DFT results

We ran DFT (PBE) on a (110) slab of intermetallic MnCoPtNi (Pmm2, No. 25) (8.5 Å film) and found that its total magnetic moment per atom is 1.6 Bohr magnetons per atom. When the (110) surface of FeCoNi2 (Pmmm) (4.0 Å film) is calculated with DFT (PBEsol), the total magnetic moment per atom is 1.5 Bohr magnetons per atom. When yttrium cobalt nickel boride (YCo₂Ni₂B) (C222, No. 21) is calculated with TPSS (remark: doubtful), the total magnetic moment per atom is 0.2 Bohr magnetons per atom. We ran revPBE on intermetallic Fe₂PtPd (Pmmm, No. 47) and found that its total magnetic moment per atom is 1.6 Bohr magnetons per atom. When a film, in (001) orientation, of yttrium sulfide (YS) (about 11 Å thick, with Gd for the outermost Y) is calculated with hybrid DFT (HSE06), the total magnetic moment per atom is 1.8 Bohr magnetons per atom. When D03 Ti₃Nb is calculated with DFT (PBEsol), the total magnetic moment per atom is 0.0 Bohr magnetons per atom. We ran DFT (r2SCAN) on an ultrathin sheet of rhombohedral CrCl₃ (2 layers) and found that its total magnetic moment per atom is 0.8 Bohr magnetons per atom. When a (001) slab of intermetallic CoAl (C2/m, No. 12) (3.9 Å film) is calculated with DFT (r2SCAN), the total magnetic moment per atom is 0.6 Bohr magnetons per atom. When cobalt nickel boride (CoNi₃B₂) (Fmm2, No. 42) is calculated with DFT (PBEsol), the total magnetic moment per atom is 0.1 Bohr magnetons per atom. When a (100) film of LiFeAs (about 8 Å thick, with Cd for the outermost Li) is calculated with DFT (PBE), the total magnetic moment per atom is 0.6 Bohr magnetons per atom. We ran DFT (PBEsol) on gadolinium yttrium nitride (GdYN₂) (P4/mmm, No. 123) and found that its total magnetic moment per atom is 1.7 Bohr magnetons per atom. When an ultrathin sheet of copper nickel iodide (CuNi₃I₈) (C2/m, No. 12) (2 layers) is calculated with PBE+D3(BJ), the total magnetic moment per atom is 0.4 Bohr magnetons per atom. We ran DFT (PBE) on a film, in (111) orientation, of intermetallic PtNi₃ (about 8 Å thick) and found that its total magnetic moment per atom is 0.6 Bohr magnetons per atom. We ran DFT (PBE) on κ-Fe₃AlC (Pm3̄m, No. 221) and found that its total magnetic moment per atom is 0.5 Bohr magnetons per atom. As measured, CrO2 (P42/mnm) has a saturation moment per atom of 0.69 μB (0 K). We ran WC on rutile CrO2 (P42/mnm) and found that its total magnetic moment per atom is 0.7 Bohr magnetons per atom. In the lab, MnCoP (Pnma) shows a saturation moment per atom of 1 μB (approximate). When manganese cobalt phosphide (MnCoP) (P6̄2m, No. 189) is calculated with DFT (LDA), the total magnetic moment per atom is 0.9 Bohr magnetons per atom. When the (001) surface of IrCo (C2/m) (12.9 Å film) is calculated with DFT (PBEsol) (remark: doubtful), the total magnetic moment per atom is 0.6 Bohr magnetons per atom. When vanadium tin sulfide (VSnS₄) (P2/m, No. 10) is calculated with DFT (LDA), the total magnetic moment per atom is 0.1 Bohr magnetons per atom. We ran DFT (r2SCAN) on the (0001) surface of D019 Fe3Ga (P63/mmc) (4.1 Å film) and found that its total magnetic moment per atom is 2.0 Bohr magnetons per atom. When NbTaV2Se8 (P-1) is calculated with optB88-vdW, the total magnetic moment per atom is 0.3 Bohr magnetons per atom. When a film, in (110) orientation, of manganese cobalt silicide (MnCo₂Si) (about 8 Å thick, with Ni for the outermost Co) is calculated with DFT (PBEsol), the total magnetic moment per atom is 1.1 Bohr magnetons per atom. We ran rev-vdW-DF2 on an ultrathin sheet of MnNiCl₂I₂ (Cm, No. 8) (1 layer) and found that its total magnetic moment per atom is 1.2 Bohr magnetons per atom. Experimentally, Cr2MnO4 (Fd-3m) has a net moment of 0.157 μB/atom (roughly, in a non-collinear spiral order, at 5 K, from magnetisation curves, on a powder). When manganochromite (Cr₂MnO₄) is calculated with TPSS (remark: not the ground state), the total magnetic moment per atom is 1.6 Bohr magnetons per atom. When the (11-20) surface of NiCu (P-6m2) (4.9 Å film) is calculated with DFT (PBEsol), the total magnetic moment per atom is 0.2 Bohr magnetons per atom. When the (11-20) surface of MnZnSe2 (P3m1) (8.1 Å film) is calculated with DFT (LDA), the total magnetic moment per atom is 1.2 Bohr magnetons per atom. When intermetallic Mo₃WPt₆Au₆ (I4mm, No. 107) is calculated with DFT (r2SCAN), the total magnetic moment per atom is 0.7 Bohr magnetons per atom. We ran DFT (PBE) on titanium iron sulfide (TiFeS₂) (P3̄m1, No. 164) and found that its total magnetic moment per atom is 0.5 Bohr magnetons per atom. We ran DFT (LDA) on a (110) slab of intermetallic FeGa (Pm3̄m, No. 221) (10.2 Å film) (remark: doubtful) and found that its total magnetic moment per atom is 0.7 Bohr magnetons per atom. We ran DFT (PBEsol) on a (101̄0) slab of intermetallic NiPt (R3̄m, No. 166) (4.6 Å film) and found that its total magnetic moment per atom is 0.6 Bohr magnetons per atom. When intermetallic TiCoCu₂ (Pmmm, No. 47) is calculated with DFT (PBE), the total magnetic moment per atom is 0.1 Bohr magnetons per atom. When intermetallic GdPt₃ (Pm3̄m, No. 221) is calculated with DFT (r2SCAN), the total magnetic moment per atom is 1.8 Bohr magnetons per atom. We ran DFT (PBE) on the (100) surface of CrMnB8 (C2/m) (5.4 Å film) and found that its total magnetic moment per atom is 0.1 Bohr magnetons per atom.